WC run on copper finished: volume = 11.3 Å³ per atom [measured: volume 11.83 Å³/atom (diffraction)]
PBE+U run on orthorhombic Ba5Ti4VO15 (Cmmm, #65) finished: volume = 12.9 Å³ per atom
PET-OMAD-S (machine-learned potential) run on orthorhombic TiGeO4 (Cmmm, #65), under biaxial strain of +1% in the (010) plane finished: volume = 10.1 Å³ per atom
DFT (LDA) run on orthorhombic GaSbSe3 (Pnma, #62) finished: volume = 25.9 Å³ per atom